Computed values

Crystal; Symmetry; Case; expt.; Method; Remark; Volume [Å³ per atom]
magnesium oxide; Fm-3m; -1.2% equibiaxial strain in (111); unstrained MgO (Fm-3m): volume = 9.31 Å³/atom (296 K, diffraction); LAK; -; 9.1
ZrTi3N4; Pm-3m; -; -; DFT-PBEsol; -; 10.0
CsCl-type LaCd; -; P = 3 GPa; LaCd (Pm-3m) at ambient pressure: volume = 29.89 Å³/atom (diffraction); PET-OMAD-S (machine-learned potential); -; 27.4
SnPb3Se4 (tin lead selenide); Pm-3m; -; -; DFT-PBEsol; -; 27.9
cristobalite-type boron phosphate; -; -; volume = 10.38 Å³/atom (diffraction); PET-OMAD-S (machine-learned potential); -; 10.7
α-B; R-3m; at 7.5 GPa; B (R-3m) at ambient pressure: volume = 7.32 Å³/atom (diffraction); PET-MAD-S 1.6 (machine-learned potential); -; 6.9
VNbCO; P3m1; -; -; DFT-PBE; -; 10.3
bcc barium; -; -; volume = 62.50 Å³/atom (5 K, diffraction); PET-OMAD-S (machine-learned potential); -; 57.9
CuAu-ordered Ga2AsSb; P-4m2; -; -; DFT-PBE; -; 26.9
AuPd2Sn; P-6m2; -; -; vdW-DF-cx; doubtful: it relaxed to a cell whose proportions differ from the given one's by over 8%; 17.4
Nb2SnC MAX phase; P63/mmc; -; -; AM05; -; 15.6
InAlN2 (indium aluminum nitride); P3m1; +0.8% equibiaxial strain in (0001); -; SevenNet-l3i5 (machine-learned potential); -; 13.4
CaPd2As2 (calcium palladium arsenide); I4/mmm; -; -; DFT-r2SCAN; -; 19.0
intermetallic Mo3Ag; Pm-3m; -; -; DFT-r2SCAN; -; 15.7
LiAlSi (lithium aluminum silicide); F-43m; -; volume = 17.38 Å³/atom (diffraction); rSCAN; -; 17.3
hexagonal gallium nitride; -; P = 12 GPa; GaN (P63mc) at ambient pressure: volume = 11.52 Å³/atom (diffraction); GFN1-xTB (tight binding); -; 11.7
β-HgS; F-43m; -; volume = 25.05 Å³/atom (diffraction); DFT-PBEsol; -; 25.5
2H-SiC; P63mc; -; volume = 10.34 Å³/atom (diffraction); DFT-PBE; -; 10.5
rock-salt sodium iodide; -; -; volume = 33.90 Å³/atom (diffraction); PET-OMAD-S (machine-learned potential); -; 32.9
MgZnO2 (magnesium zinc oxide); P4/mmm; +2.4% equibiaxial strain in (001); -; PET-OMat-S (machine-learned potential); -; 10.2
Heusler ZrCu2In; -; -; volume = 16.15 Å³/atom (diffraction); DFT-r2SCAN; -; 16.3
silver bismuth telluride; R-3m; -; AgBiTe2 (P-3m1): volume = 29.89 Å³/atom (diffraction); rev-vdW-DF2; -; 30.3
In2PAs; R-3m; -; -; PET-OMat-S (machine-learned potential); -; 22.5
cubic zirconium carbide; -; -; volume = 12.98 Å³/atom (298 K, diffraction); DFT-PBE; -; 13.1
rock-salt calcium sulfide; Fm-3m; P = 4 GPa; CaS (Fm-3m) at ambient pressure: volume = 23.03 Å³/atom (diffraction); PET-OMAD-S (machine-learned potential); -; 21.0
Ga4P3As; P-4m2; -; -; PET-MAD-S 1.6 (machine-learned potential); -; 20.8
intermetallic Ca2Pd2Cd; Immm; -; -; PET-OMAD-S (machine-learned potential); -; 22.0
NiAs-type SnCu; P63/mmc; +1% [0001] uniaxial strain; unstrained SnCu (P63/mmc): volume = 19.33 Å³/atom (diffraction); SevenNet-0 (machine-learned potential); -; 19.4
B3 aluminum antimonide; -; P = 8 GPa; AlSb (F-43m) at ambient pressure: volume = 28.86 Å³/atom (diffraction); PET-OMat-S+D3(BJ) (machine-learned potential); -; 26.0
boron phosphide; P63/mmc; -; BP (F-43m): volume = 11.68 Å³/atom (diffraction); DFT-PBEsol; -; 10.1
B2 cobalt aluminide; -; +0.8% equibiaxial strain in (001); -; DFT-PBE; -; 11.7
fluorite-type nickel disilicide; -; P = 10 GPa; NiSi2 (Fm-3m) at ambient pressure: volume = 13.17 Å³/atom (diffraction); GFN1-xTB (tight binding); -; 13.8